C12H16CaK2N12O16 [C2/m]
functional: r²SCAN+rVV10
volume: 9.8 Å³/atom

KP15 (potassium pentadecaphosphide) [P-1]
functional: r²SCAN+rVV10
volume: 22.9 Å³/atom

C6H4B2Cl6N2Se [C2/c]
functional: r²SCAN+rVV10
volume: 15.7 Å³/atom
experimental value: volume = 16.10 Å³/atom (296 K, diffraction)

La2Au6Al3 [R-3c]
functional: DFT-r2SCAN
volume: 20.2 Å³/atom

Fe13Ge3 [Amm2]
functional: DFT-r2SCAN
volume: 12.2 Å³/atom

C13H11N3O5 [P2_1]
functional: r²SCAN+rVV10
volume: 9.4 Å³/atom

MoGeAs [C2/m]
functional: DFT-r2SCAN
volume: 16.9 Å³/atom

Ba2MnPuO6 [Fm-3m]
functional: r²SCAN+U
volume: 14.7 Å³/atom